AlInP2 (Pmn2_1) | GW (G0W0 from PBE) | computed energy band gap 1.97 eV [measured: Al0.5In0.5P (alloy, F-43m): smallest direct gap = 2.61 eV (film, 6e+17 carriers per cm³, p-type cladding layer in laser structure, photoreflectance)]
BeHgZn2Se2Te2 (Pmm2) | DFT-PBE | conduction-band effective mass 0.08 m0
Cd5STe4 (R3m), (11-20) surface plane, film thickness 6.8 Å | DFT-PBEsol | surface energy per unit area 0.28 J/m²
TiN, (110) surface plane, film thickness 8.9 Å | WC (remark: doubtful: it includes the strain energy of another functional's geometry) | surface energy per unit area 3.06 J/m²
LuNaS2 (R-3m), (11-20) surface plane, film thickness 5.7 Å | DFT-HSE06 | computed energy band gap 2.84 eV
Sn2SSeTe2 (P3m1), neutral Vac_Te center (site 1 of 2), supercell size: 24 atoms, reference: pure elements | PBE+D3(BJ) | defect formation enthalpy ΔHf 0.63 eV
Pd2LaSb2 (P4/nmm), neutral Vac_Sb center (4-fold site), 30-atom supercell | AM05 | near-Fermi-level density of states (DOS, window half-width ≈ 0.4 eV) 0.455 states/eV per atom
TiP-type ZrAs (P63/mmc) | DFT-PBE | near-Fermi-level density of states (DOS, window half-width ≈ 0.4 eV) 0.364 states/eV per atom
SnGe (P3m1), neutral Sn-on-Ge antisite (site 1 of 3), 24-atom cell | DFT-r2SCAN | near-Fermi-level density of states (DOS, window half-width ≈ 0.4 eV) 0.119 states/eV per atom
Sn2GaPt9 (P-3m1) | revPBE (remark: doubtful: it includes the strain energy of another functional's geometry) | energy of mixing ΔE_mix (reference states: Pt3Ga and Pt3Sn, both in space group Pm-3m) -2.977 meV/atom
Mo2W3 (Fmmm), (010) surface plane, film thickness 4.5 Å | DFT-PBE | surface energy per unit area 2.96 J/m²
KCu4Se3 (P4/mmm), neutral N interstitial, 32-atom cell, from the pure elements | DFT-PBEsol | defect formation enthalpy ΔHf 1.91 eV
cubic BAs (F-43m) | PET-OMAD-S (machine-learned potential) | B0 134 GPa [measured: bulk modulus = 148 GPa (cubic)]
KCsF2 (P4/mmm) | DFT (LDA) | highest zone-center phonon frequency of the computed cell 228.9 1/cm
GaIn3As2Sb2 (P3m1), Ge_Ga center, 1 of 4 replaced | DFT-PBEsol (remark: doubtful) | total spin moment ms of the cell 0.218 Bohr magnetons | maximum site-projected spin moment 0.033 Bohr magnetons
wolframite-type TaScO4 (P2/c), (001) surface plane, film thickness 7.7 Å | DFT-PBEsol | electron affinity χ 3.53 eV
cubic K3Sb, (110) surface plane, film thickness 8.9 Å | DFT-PBE | valence band maximum below the vacuum level 2.85 eV [measured: K3Sb (phase not stated): ionisation energy = 2.6 eV (film, effective photoemission threshold of photocathode)]
SiAs2O7 (P6_3/m) | PBE+D2 | computed energy band gap 3.50 eV
Bi4Te3Se3 (R-3m) | PBE+D3(BJ) | B0 39 GPa
BiSb3Te6 (Cm), neutral Vac_Te center (next to 2 Bi), supercell size: 30 atoms, reference: pure elements | PBE+rVV10L (remark: doubtful: it includes the strain energy of another functional's geometry) | defect formation enthalpy ΔHf 1.08 eV
Cd4BeSe2Te3 (Cm), (010) surface plane, film thickness 4.3 Å | DFT-PBEsol | surface energy per unit area 0.25 J/m²
SnO2, (100) slab, about 11 Å thick, with selenium in place of the outermost oxygen | DFT-PBE (remark: doubtful) | work function 5.27 eV
BiSeI (Pnma) | DFT-r2SCAN | ΔEf -0.56 eV atom⁻¹ [measured: formation enthalpy = -102.4 kJ/mol (powder, 298 K, EMF with an ionic-liquid electrolyte)]
Zn7Mo (Fm-3m), Li_Zn center (next to 12 Zn), 1 of 28 replaced | DFT-PBE (remark: doubtful: it includes the strain energy of another functional's geometry) | substitution energy E_sub -1.11 eV